half-Heusler TiPtGe in F-43m, cubic, +1.5% uniaxial strain along [110]
functional: rSCAN
average volume per atom: 17.6 A^3/atom

Ba3In2As2P2 in Cm, monoclinic, +0.75% biaxial strain in the (001) plane
functional: r2SCAN
average volume per atom: 31.4 A^3/atom

Fe5Al2 in R-3m, rhombohedral
functional: SevenNet-0 (machine-learned potential)
average volume per atom: 12.0 A^3/atom

Ti7W5 in Cmmm, orthorhombic
functional: r2SCAN
average volume per atom: 16.4 A^3/atom

Tl2PuCl6 in P-3m1, trigonal
functional: PET-OMat-S (machine-learned potential)
average volume per atom: 33.6 A^3/atom

Mn3Al5 in P4/mmm, tetragonal
functional: PBEsol
average volume per atom: 12.9 A^3/atom

Ti12CO3N2 in Cmm2, orthorhombic, at 5 GPa
functional: PBEsol
average volume per atom: 11.8 A^3/atom

Y2CoNi4Si3 in P-4m2, tetragonal, -1% uniaxial strain along [100]
functional: SOGGA
average volume per atom: 14.2 A^3/atom

C5BCl2MnO5 in Fdd2
functional: SevenNet-0+D3(BJ) (machine-learned potential)
average volume per atom: 17.2 A^3/atom
lab value: volume 17.30 Å³/atom (173 K, diffraction)

Cu2CdGeTe4 in I-4, tetragonal
functional: vdW-DF2
average volume per atom: 32.8 A^3/atom

EuCu in P63/mmc
functional: HSE06
average volume per atom: 30.8 A^3/atom

Föppl-structure lithium peroxide, -4.5% biaxial strain in the (10-10) plane
functional: r2SCAN
average volume per atom: 7.4 A^3/atom
lab value: unstrained LiO (P63/mmc): volume 8.47 Å³/atom (diffraction)

SrCaNb2O6 in Pmn21, orthorhombic, +1.5% uniaxial strain along [010]
functional: PET-OMat-S (machine-learned potential)
average volume per atom: 13.2 A^3/atom

Nb2Ru7Co in P3m1, trigonal
functional: PBEsol
average volume per atom: 13.9 A^3/atom

C8H8O2Te2 in P-1, triclinic, at 1.5 GPa
functional: rVV10
average volume per atom: 10.5 A^3/atom

Pb3Nb2O8 in R-3m
functional: r2SCAN
average volume per atom: 16.2 A^3/atom